Computed values

Formula; Symmetry; Case; measured; Functional; Remark; ε(0)
Sr₅Se₄Te; Immm; -; -; PBEsol; -; 11.9
Cs2KAlH6; Fm-3m; -; -; LDA; -; 8.0
Sn₃CdCaO₈; Cm; at the lattice parameters of SrCaSn₃O₈; -; PBEsol; -; 12.2
AgAlTe2; I-42d; -0.8% biaxial strain in the (110) plane; -; r2SCAN; -; 9.5
ScY₃O₆; R3̄; uniaxial [112̄0] strain of -2%; -; r2SCAN; -; 12.8
hexagonal triberyllium dinitride; -; -; -; PBEsol; -; 18.9
Zn₃SSeTe; Imm2; -; -; PBEsol; doubtful; 10.7
tin niobate; C2/c; -4.5% biaxial strain parallel to (001); -; PBEsol; -; 61.4
LaRb₃Br₆; R3̄; -; -; PBEsol; -; 5.9
SrTaNO2; P4mm; -; SrTaNO2 (alloy, I4/mcm): static permittivity = 80 (film, capacitance); PBEsol; doubtful; 51.7
AlGaIn₂P₄; Cm; -3.6% biaxial strain parallel to (100); -; r2SCAN; -; 11.2
GaAlS2Se; Cm; -; -; PBEsol; -; 9.5
Ag3HfF7; Cm; -; -; PBEsol; -; 13.1
MgGeP₂O₈; C2/m; uniaxial [001] strain of -1%; -; r²SCAN+D3(BJ); -; 8.0
C-type lutetium disilicate; -; +3% biaxial strain parallel to (100), zero out-of-plane strain; -; PBEsol; -; 9.7
Na3MoO3F3; R3; -3% biaxial strain in the (0001) plane; -; r2SCAN; -; 5.6